DFT results

perovskite MgKF3 by PBEsol+D3(BJ) → average volume per atom 12.4 Å3/atom [experiment: volume 12.70 Å³/atom (diffraction)]
MgCa2C3N6 (C2/m) by PBEsol → average volume per atom 13.0 Å3/atom
AlB2-type HfB2 (P6/mmm) by PBE → average volume per atom 10.0 Å3/atom [experiment: volume 9.90 Å³/atom (diffraction)]
rock-salt LaP (Fm-3m), pressurized to 4 GPa by PBEsol → average volume per atom 25.5 Å3/atom [experiment: LaP (Fm-3m) at ambient pressure: volume 27.18 Å³/atom (diffraction)]
3C-SiC (F-43m), -3% uniaxial strain along [001] by Tersoff (force field) → average volume per atom 10.2 Å3/atom [experiment: unstrained SiC (F-43m): volume 10.35 Å³/atom (diffraction)]
Mg3Sb2 (P-3m1), at 2 GPa by PBEsol → average volume per atom 24.8 Å3/atom [experiment: Mg3Sb2 (P-3m1) at ambient pressure: volume 26.18 Å³/atom (diffraction)]
RbO3Br (R3m), +1% (0001) biaxial strain by BLYP (remark: doubtful: it relaxed to a cell whose proportions differ from the given one's by over 8%) → average volume per atom 20.7 Å3/atom
BN (P-6m2) by GFN1-xTB (tight binding) → average volume per atom 9.3 Å3/atom [experiment: BN (F-43m): volume 5.91 Å³/atom (diffraction)]
Bi2LuO4Cl (P4/mmm) by PET-MAD-S 1.6 (machine-learned potential) → average volume per atom 16.4 Å3/atom [experiment: volume 16.18 Å³/atom (diffraction)]
zinc-blende CdS (F-43m), -1.2% biaxial strain in the (001) plane by PBEsol → average volume per atom 24.7 Å3/atom [experiment: unstrained CdS (F-43m): volume 24.81 Å³/atom (diffraction)]
Al2PSb (P-4m2), +1.2% uniaxial strain along [110] by PET-OMat-S+D3(BJ) (machine-learned potential) → average volume per atom 24.4 Å3/atom
AlBNP (P3m1), +1% uniaxial strain along [11-20] by PET-OMat-S (machine-learned potential) → average volume per atom 11.7 Å3/atom
Mo2TaN3 (P-62m) by PBEsol → average volume per atom 10.2 Å3/atom
Nowotny–Juza ZnLiP, -0.75% uniaxial strain parallel to [111] by r2SCAN+rVV10 → average volume per atom 15.3 Å3/atom [experiment: unstrained ZnLiP (F-43m): volume 16.08 Å³/atom (diffraction)]
TiAl (P6_3/mmc) by EAM (force field) → average volume per atom 17.5 Å3/atom
zinc-blende ZnSe (F-43m) by PBEsol → average volume per atom 22.4 Å3/atom [experiment: volume 22.55 Å³/atom (diffraction)]